Simulation summary

## V2Pt6B (Fm-3m, cubic)
r2SCAN meta-GGA results
lattice parameter a: 8.059 Å
calculated density: 16.29 g/cm3
avg. NN distance r_NN: 2.250 Å

## ZrCoGe (Pnma, orthorhombic), under biaxial strain of +0.5% in the (001) plane
r2SCAN meta-GGA results
lattice parameter a: 6.576 Å
unit cell dimension b: 3.942 Å
c lattice constant: 7.142 Å
calculated density: 7.994 g/cm3
avg. NN distance r_NN: 2.505 Å
minimum first-shell distance around Zr: 2.729 Å

## S (P21/c), +2% biaxial strain in the (010) plane
r2SCAN+D3(BJ) results
lattice parameter a: 9.912 Å
unit cell dimension b: 7.549 Å
c lattice constant: 9.504 Å
calculated density: 2.146 g/cm3
avg. NN distance r_NN: 2.002 Å
minimum first-shell distance around S: 1.973 Å
measured: S (P21/c): a = 9.68, b = 7.641, c = 9.409 Å (163 K, X-ray structure analysis, on the paper's own axes); unstrained S (monoclinic β, P21/c): density = 2 g/cm³

## B2 cobalt monosilicide, +0.5% [111] uniaxial strain
GGA-PBEsol results
lattice parameter a: 2.754 Å
calculated density: 6.915 g/cm3
avg. NN distance r_NN: 2.382 Å
minimum first-shell distance around Co: 2.382 Å
d_max from Co to its first coordination shell: 2.396 Å
average strain perpendicular to the loading direction: -0.171 %
measured: unstrained CoSi (P213): density = 6.56 g/cm³ (300 K)

## Hf3PtSe8 (P-3m1, trigonal)
r2SCAN+D3(BJ) results
lattice parameter a: 3.732 Å
c lattice constant: 24.08 Å
calculated density: 7.786 g/cm3
avg. NN distance r_NN: 2.623 Å

## TiCr2NbO8 (C222, orthorhombic)
r2SCAN meta-GGA results
lattice parameter a: 5.381 Å
unit cell dimension b: 9.507 Å
c lattice constant: 5.371 Å
calculated density: 4.506 g/cm3
avg. NN distance r_NN: 1.928 Å
minimum first-shell distance around O: 1.899 Å

## C15Bi2O15W3 (P-1, triclinic), under 1 GPa
r2SCAN+rVV10 results
lattice parameter a: 6.627 Å
unit cell dimension b: 10.47 Å
c lattice constant: 16.52 Å
calculated density: 4.232 g/cm3
avg. NN distance r_NN: 1.316 Å
minimum first-shell distance around O: 1.143 Å
measured: C15Bi2O15W3 (P-1): a = 6.927, b = 10.853, c = 17.25 Å (X-ray diffraction, on the paper's own axes)

## Cs2MnF5 (P4/mmm), +0.5% biaxial strain in the (001) plane
GGA-PBEsol results
remark: not the ground state
lattice parameter a: 6.315 Å
c lattice constant: 4.263 Å
calculated density: 4.061 g/cm3
avg. NN distance r_NN: 2.208 Å
minimum first-shell distance around Mn: 1.863 Å
d_max from Mn to its first coordination shell: 1.863 Å
measured: unstrained Cs2MnF5 (P4/mmm): a = 6.42, c = 4.229 Å (298 K, X-ray diffraction)